Simulation summary

crystal, symmetry, case, theory, result, lab value
(0001)-oriented Al3Ti4 surface, "P63/m, #176", 9.0 Å film, SG4, work function 4.28 eV, -
(010)-oriented alpha-GaHO2 surface, -, 7.4 Å film, PBEsol, theoretical smallest direct gap 2.584 eV, "GaHO2 (Pnma): band gap = 4.9 eV (nanostructure, UV-vis absorption)"
AsIr2La2P3Ru2, "C2, #5", -, OFR2, density of states within about 0.4 eV of the Fermi level 0.486 states/eV per atom, -
BiPu2Sb, "P4/mmm, #123", -, PBEsol+SOC, net magnetic moment 2.36 μB/atom, -